formula, space group, system, measured, functional, remark, cell volume per atom [A^3/atom]
TaTlK2Se4, I-42m, -, -, GGA-PBEsol, -, 30.7
Bi2CeCu3, P-3m1, -, -, GGA-PBEsol, -, 20.4
MgZrN2, I41/amd, -2% biaxial strain in the (001) plane, -, GGA-PBEsol, -, 11.0
TaHfTiGe6, P2, at 4.5 GPa, -, HSE, -, 15.9
PbO, P42/mnm, -, "PbO (P4/nmm): volume = 19.83 Å³/atom (295 K, diffraction)", WC, -, 17.9
Na2POF5, Imm2, -, -, r²SCAN, -, 14.5
half-Heusler PtMgSb, -, -, -, LDA, -, 20.5
Al4N3P, P3m1, at 12 GPa, -, OFR2, -, 11.7
AlBN2, R3m, at 1.5 GPa, -, SevenNet-l3i5 (machine-learned potential), -, 8.3
Pb4At5I3, Cm, -, -, rVV10, -, 44.3
AuSb, Cmcm, -, -, r²SCAN, -, 25.0
Hf3Pt2SSe9, P3m1, -0.5% uniaxial strain along [1-100], -, rVV10, -, 24.2
TaMoAu2, Cmmm, -, -, GGA-PBEsol, -, 16.4
CdBe2S2Se, Cmc21, -, -, PET-OMAD-S (machine-learned potential), -, 17.9
ZnK2SiTe4, I-42m, -, -, HSE, -, 32.5
IrMo2Si3, P4/mmm, -, -, r²SCAN, -, 13.5
OsCa2O6, P-3, -, -, GGA-PBEsol, -, 11.5
InLaAlSr, P4mm, -, -, GGA-PBEsol, -, 29.2
AlNiGe, F-43m, +1.6% uniaxial strain along [110], -, SevenNet-l3i5 (machine-learned potential), -, 15.0
SrCaO2, I41/amd, -1.5% uniaxial strain along [110], -, MACE-MPA-0 (machine-learned potential), -, 15.7
Ag5Co, Cmmm, -, -, PET-OMat-S (machine-learned potential), not the ground state, 16.8
In3NiSr, Fmm2, -, -, GGA-PBEsol, -, 23.8
LaGaAl3, I4mm, -, -, GGA-PBEsol, -, 20.2
Hf3NbC2N2, Pmm2, -, -, BEEF-vdW, -, 11.9
Ba2OsBiO6, R-3, +1.5% uniaxial strain along [1-100], -, MACE-MPA-0 (machine-learned potential), not the ground state, 15.9
BiRbSe2, R-3m, -, -, vdW-DF2, -, 35.7
AlHfZr6, P-6m2, -, -, MACE-MPA-0 (machine-learned potential), -, 22.1
H3OI, R3m, -, -, HSE06+D3, -, 17.3
LiAuNb, Cmme, -, -, GGA-PBEsol, -, 16.5
InTlSeCl6, I-4, -, -, GGA-PBEsol, -, 25.7
Zn4Cd3Se7, R3m, -1% biaxial strain in the (0001) plane, -, MACE-MPA-0+D3(BJ) (machine-learned potential), -, 25.0
SnInAu, Pmn21, -, -, r2SCAN+SOC, -, 24.6